First-principles data

B4C (Cm), point defect Co_i / r2SCAN, against HSE06's band edges / donor level below the CBM 2.21 eV / EA − EV 2.47 eV / energy separation between the deepest defect level and the nearest band edge 1.59 eV
P2S6Zn2 (R-3) / r2SCAN+rVV10 / calculated smallest direct band-gap energy Eg,dir 2.88 eV
OsAl (Pm-3m) / r2SCAN+rVV10 / B0 261 GPa
strontium aluminum oxide Sr2Al6O11 (Pnnm) / r2SCAN / equilibrium crystal shape (ECS) elongation 1.01 / ECS flatness 1.13 / area fraction of the dominant facet family in the Wulff shape 17 % / surface energy weighted by Wulff facet area fractions 1.71 J m-2 / E_form (5 nm NP) -3.172 eV per atom / Wulff shape sphericity Ψ 0.95
gamma-CuTi / r2SCAN+rVV10 / atomic volume 14.0 Å3/atom [experiment: volume = 14.22 Å³/atom (diffraction)]
copper gallium selenide CuGa5Se8 (C2), (100) surface plane / r2SCAN / surface energy 0.40 J m-2
Bi3Te4 (P-3m1) / rev-vdW-DF2 / atomic volume 34.9 Å3/atom
hafnium cobalt germanide Hf3CoGe3 (C2/m), (10-1) surface plane, no spin / r2SCAN / work function φ 3.79 eV
Rh31Sn (Pm-3m) / r2SCAN / formation enthalpy -0.02 eV per atom
BaAg2SiS4 (I222), (010) surface / r2SCAN / ionization potential 5.29 eV
nickel boride Ni5B2 (C2/c) / RPBE (remark: on (11−1)) / RPBE electric double-layer capacitance 17.6 μF/cm² / zero-charge potential calculated with the RPBE functional -0.04 V
ordered Ga0.75Al0.25P (I-42m) / r2SCAN+rVV10 / ρ_calc 3.70 g/cm^3 / decomposition energy ΔEd (compound minus competing phases) 3 meV/atom / atomization energy per atom 3.94 eV per atom